tungsten molybdenum telluride WMoTe4 (P2_1/m), antimony substitutional on tellurium (Sb_Te) (site 1 of 4), 6.25% Sb-doped; PBE+D3(BJ); length of lattice vector a 6.332 Å; cell parameter along the b axis 3.474 Å; cell length c 13.18 Å; ⟨dNN⟩ (dopant site, 3-fold coordination) 2.811 Å; volume change per atom -0.620 %
La3Sn4 intermetallic (P2_1/m), germanium substitutional on tin (Ge_Sn) (next to 7 La and 2 Sn), 1-in-16 replacement; DFT (PBE); length of lattice vector a 4.578 Å; cell parameter along the b axis 15.90 Å; cell length c 6.399 Å; ⟨dNN⟩ (dopant site, 9-fold coordination) 3.264 Å; volume change per atom -1.202 %
yttrium scandium aluminum nitride Y2Sc2AlN5 (R3m), carbon substitutional on nitrogen (C_N) (next to 3 Al and 3 Y), 6.67% C-doped; DFT (PBEsol); length of lattice vector a 3.250 Å; cell length c 39.17 Å; ⟨dNN⟩ (dopant site, 6-fold coordination) 2.312 Å; volume change per atom 0.851 %
Cs3CoF6 (Fm-3m); DFT (PBE) (remark: not the ground state); length of lattice vector a 9.583 Å; mass density 4.314 g/cc; avg. NN distance rNN 2.335 Å; minimum interatomic distance 1.954 Å
Li2AgAl (F-43m); DFT (PBEsol); length of lattice vector a 6.225 Å [measured: a = 6.35 Å (diffraction)]
wolframite-type MoMnO4 (P2/c), iron substitutional on manganese (Fe_Mn), 1-in-4 replacement; DFT (PBEsol) (remark: not the ground state); length of lattice vector a 4.650 Å; cell parameter along the b axis 5.648 Å; cell length c 4.926 Å; ⟨dNN⟩ (dopant site, 6-fold coordination) 2.043 Å; volume change per atom -0.838 %
Al2Cu intermetallic (Cmcm), mercury substitutional on aluminum (Hg_Al) (next to 8 Al and 4 Cu), 1-in-24 replacement; DFT (PBEsol); length of lattice vector a 3.795 Å; cell parameter along the b axis 11.69 Å; cell length c 3.890 Å; ⟨dNN⟩ (dopant site, 12-fold coordination) 2.799 Å; volume change per atom 1.062 %
La3Al2GaO9 (P-3m1); DFT (PBE); length of lattice vector a 5.437 Å; cell length c 6.662 Å